Calculated properties

ScZr2Ge3 in Cmcm by r2SCAN => average vacancy-set energy 1.70 eV
CaCo3O6 in Cmcm by r2SCAN => cell volume per atom 11.0 A^3/atom
CaNi4O8 in P63/mmc by a learned potential, on slabs that it relaxed and DFT didn't => Wulff-averaged surface energy from slabs optimized by a machine learning interatomic potential without DFT relaxation 1.23 J/m², Wulff area fraction of the main facet family from slabs relaxed with a machine-learning potential but not with DFT 33 %, equilibrium crystal shape (ECS) flatness (slabs relaxed by ML potential, not DFT) 1.14, elongation of the Wulff polyhedron based on surface slabs relaxed by a machine-learned force field instead of DFT 1, sphericity of the equilibrium crystal shape from slabs relaxed with a machine-learning potential rather than DFT 0.95
KCuSc2S4 in R3m by HSE06 => computed min. direct gap 2.55 eV, ρ 3.22 g/cm3
ordered Mg0.75Zn0.25Te in P-43m, (1 1 0) surface plane by r²SCAN+rVV10 => γ_surf 0.45 J/m²
WPt2 in Immm, (0 0 1) surface plane by PBEsol => work function Φ 5.56 eV
Hf5As4 in I4/m by r2SCAN => ρ 10.68 g/cm3, decomposition energy (negative if stable) 258 meV/atom, E_coh 5.63 eV/atom, DOS at the Fermi level 0.47 per eV per atom
Na8Ca in I4/mmm, (110) surface by r2SCAN => γ_surf 0.22 J/m²
ordered In0.5Al0.5Cl2 in C2/c by r2SCAN => ρ 2.68 g/cm3, E_coh 3.43 eV/atom
Rb3BiO in Cm, H_i by the study of a defect (r²SCAN+rVV10, against HSE06's band edges) => E_f(defect) at EF = (EV + EC)/2 for the most favorable chemical potentials 1.08 eV
Ta3Pt3WSe6S8 in P-3 by r2SCAN => ρ 7.54 g/cm3, decomposition energy (negative if stable) 12 meV/atom, E_coh 4.98 eV/atom, DOS at the Fermi level 0.39 per eV per atom
GdYGaAlO6 in P-1, (1 -1 2) surface plane, against: GaN by band alignment (HSE06, as a correction to r²SCAN) => E_CBM − E_CBM(GaN) at the HSE06 level 2.10 eV, HSE06 VBO for holes coming from GaN 1.56 eV, limiting band-offset barrier for carriers from GaN at the most stable face (HSE06) 1.56 eV
La12BiMg3Al5Se27 in P1, V_Se[0], Se-rich limit by r2SCAN => formation energy E_f 3.46 eV
CaSmAlTiO6 in Pc by r2SCAN (remark: 4f moments left out) => magnetization M 0.00 μB/atom
TlRh2O4 in Pmmn, (0 1 0) surface plane by r2SCAN => γ_surf 0.19 J/m²
Ca2HfO4 in Pbam, ion: Cu, by: interstitial, directions: 1 by HSE06 (on a learned potential's structures, which DFT didn't relax again where its forces were small, with any size correction from that potential's own relaxations, and in HSE06's lattice) => HSE06 migration barrier of interstitial Cu along the lowest-energy path 0.16 eV
RbGeB3O7 in Pna21 by r2SCAN => ρ 3.23 g/cm3, decomposition energy (negative if stable) -2 meV/atom, E_coh 5.99 eV/atom
CuRu2I6 in Cm by r2SCAN (remark: the magnetic order is undecided) => magnetization M 0.11 μB/atom
Mg3Nb4O12F2 in C2/c by DD-r²SCANH with spin-orbit coupling => excess of the smallest direct bandgap over the fundamental bandgap at the DD-r2SCANH level 0.00 eV
CsCuThSe3 in Cmcm by HSE06 => computed min. direct gap 2.62 eV, computed energy gap including spin-orbit interaction 2.53 eV
cubic BaSnO3 by HSE06 => computed min. direct gap 2.95 eV, computed energy gap including spin-orbit interaction 2.51 eV [measured: smallest direct gap 3.5 eV (cubic perovskite, approximate), band gap 2.95 eV (cubic perovskite, single crystal, optical transmission)]
HfNi5 in F-43m by r2SCAN => ρ 10.81 g/cm3, decomposition energy (negative if stable) 19 meV/atom, E_coh 5.25 eV/atom, DOS at the Fermi level 0.71 per eV per atom
Hf3Au2N2 in R-3m by r2SCAN => magnetization M 0.00 μB/atom
Ta6WFe6 in R-3m by r2SCAN => shear modulus μ 101 GPa, Young's modulus 262 GPa